Calculated properties

When a Cd-for-Tl substitution (4-fold site) in TlSe-type STl (substituted fraction x = 1/16) is calculated with DFT-r2SCAN, the calculated max. energy gap near EF is 0.673 eV and the calculated energy gap between occupied and unoccupied states is 0.000 eV. As measured, undoped STl (I4/mcm) has a band gap of 0.9 eV.
We ran DFT-PBEsol on Sb substituting for Bi (3-fold site) in CaBi2TiO6 in R3 (1 in 6) and found that its calculated max. energy gap near EF is 2.629 eV and its calculated energy gap between occupied and unoccupied states is 2.629 eV.
When a neutral vacant Co site in cubic CoGeLiZr in #216 (32-atom supercell) is calculated with r2SCAN+rVV10, the calculated max. energy gap near EF is 0.707 eV and the calculated energy gap between occupied and unoccupied states is 0.000 eV.
We ran DFT-HSE06 on a neutral Cu interstitial defect in trigonal IrO6PoRb in #149 (27-atom supercell) and found that its calculated max. energy gap near EF is 0.569 eV, its calculated energy gap between occupied and unoccupied states is 0.569 eV, its total magnetization of the cell is 5 Bohr magnetons and its maximum site-projected spin moment is 1.099 Bohr magnetons.
We ran DD-RSH-CAM on K2SrZn2S4 in C2/m and found that its calculated max. energy gap near EF is 4.343 eV and its calculated energy gap between occupied and unoccupied states is 4.343 eV.
When a Cr-for-Te substitution (6-fold site) in rhombohedral O9Te4 in #148 (substituted fraction x = 1/8) is calculated with DFT-HSE06, the calculated max. energy gap near EF is 2.523 eV and the calculated energy gap between occupied and unoccupied states is 2.523 eV.
We ran DFT-HSE06 on a neutral Ta-on-Al antisite defect in orthorhombic AlIr2SbTa2 in #43 (24-atom supercell) and found that its calculated max. energy gap near EF is 0.436 eV and its calculated energy gap between occupied and unoccupied states is 0.000 eV.
We ran DFT-HSE06 on monoclinic AsBr2Ca4P in #10 and found that its calculated max. energy gap near EF is 2.226 eV and its calculated energy gap between occupied and unoccupied states is 2.226 eV.
When a H-for-O substitution (site 3 of 4) in monoclinic Al2CaO4 in #11 (substituted fraction x = 1/16) is calculated with r2SCAN+rVV10, the calculated max. energy gap near EF is 4.819 eV and the calculated energy gap between occupied and unoccupied states is 0.672 eV.
When an O-for-N substitution (6-fold site) in hexagonal Mg3N2 in #194 (substituted fraction x = 1/28) is calculated with DFT-HSE06, the calculated max. energy gap near EF is 2.192 eV and the calculated energy gap between occupied and unoccupied states is 0.000 eV. Experimentally, undoped Mg3N2 (anti-bixbyite, Ia-3) has a band gap of 2.8 eV.
We ran DFT-HSE06 on a S-for-F substitution in trigonal AgAuF6 in #149 (substituted fraction x = 1/18) and found that its calculated max. energy gap near EF is 1.722 eV, its calculated energy gap between occupied and unoccupied states is 1.722 eV, its total magnetization of the cell is 1 Bohr magnetons and its maximum site-projected spin moment is 0.680 Bohr magnetons.
When a neutral F interstitial in Sr3GeN3 in R-3 (28-atom cell) is calculated with DFT-HSE06, the calculated max. energy gap near EF is 0.847 eV and the calculated energy gap between occupied and unoccupied states is 0.000 eV.
When a vanadium-for-Nb substitution in fergusonite LaNbO4 (substituted fraction x = 1/4) is calculated with DFT-HSE06, the calculated max. energy gap near EF is 4.854 eV and the calculated energy gap between occupied and unoccupied states is 4.854 eV. Experimentally, undoped LaNbO4 (monoclinic fergusonite, C2/c) has a band gap of 4.35 eV (powder, UV-vis diffuse reflectance).
When a neutral vacant O site (2-fold site) in orthorhombic BaHf2O6Pb in #38 (30-atom supercell) is calculated with OFR2, the calculated max. energy gap near EF is 1.410 eV and the calculated energy gap between occupied and unoccupied states is 1.066 eV.
When a P-for-S substitution in triclinic K2MoO3S in #2 (substituted fraction x = 1/4) is calculated with DFT-r2SCAN, the calculated max. energy gap near EF is 1.431 eV and the calculated energy gap between occupied and unoccupied states is 0.895 eV.
When Ta2O5 in Cmmm is calculated with DFT-r2SCAN, the calculated max. energy gap near EF is 2.639 eV and the calculated energy gap between occupied and unoccupied states is 2.639 eV. When Ta2O5 (phase not stated) is measured, the band gap is 4.0 eV.